K3AcBr6 in R3 by r2SCAN0 -> net magnetic moment μ 0.00 Bohr magnetons per atom
La4O4Se3 in Amm2, #38 by HSE06+D3 -> cell volume per atom 20.2 Å³/atom [experimental value: volume 21.02 Å³/atom (298 K, diffraction)]
Ba2Mn2O5 (barium manganese oxide) in I4/mmm, #139, transition: Néel by r2SCAN+U fit to orders, mean field -> mean-field Néel temperature T_N from energy mapping 482 K
Li7N2F in Cmmm, #65 by r²SCAN -> heat of formation -0.83 eV/atom
intermetallic TiFeBe4 in P-6m2, #187 by r²SCAN -> heat of formation -0.14 eV/atom
LiBaSb (lithium barium antimonide) in P4/nmm, #129 by HSEsol -> heat of formation -1.12 eV/atom
SrSnS2 in P21/c by HSE06 -> calculated energy band gap 1.85 eV
Hf2NiS (hafnium nickel sulfide) in P63/mmc, #194 by r²SCAN -> calculated density 10.53 g/cc, decomposition energy ΔEd (compound minus competing phases) 173 meV/atom, cohesive energy per atom 6.00 eV/atom, electronic density of states at the Fermi level N(EF) 0.61 per eV per atom
KCdCl3 in R-3 by G0W0 with the Bethe-Salpeter equation (from r2SCAN) -> calculated optical energy gap from BSE on top of G0W0 5.62 eV, lowest zero-momentum exciton energy EX (G0W0/BSE) 5.68 eV, calculated binding energy of the exciton associated with the optical gap 1.03 eV
TlCu(CN)2 in P4/mmm, #123 by HSE06, on the structure from r2SCAN -> ion-clamped dielectric constant from the HSE06 hybrid functional 3.36
LiCu3HfSe4 in P-43m by r²SCAN -> net magnetic moment μ 0.00 Bohr magnetons per atom
La4I2BrCl3 in Cm by HSEsol -> calculated minimum direct band gap 0.76 eV, calculated density 4.58 g/cc, decomposition energy ΔEd (compound minus competing phases) 76 meV/atom
Mn2CrWO6 in P1 by r2SCAN+U -> calculated density 6.75 g/cc, decomposition energy ΔEd (compound minus competing phases) 84 meV/atom
Hf3Fe2Si3 (hafnium iron silicide) in Cmcm, #63 by r²SCAN -> modulus of the electron spin polarization P(EF) 6 %
intermetallic CrBe4Al in R3m, #160 by PBEsol -> heat of formation -0.11 eV/atom
CaIrSi (calcium iridium silicide) in P4/nmm, #129 by PBE -> heat of formation -0.80 eV/atom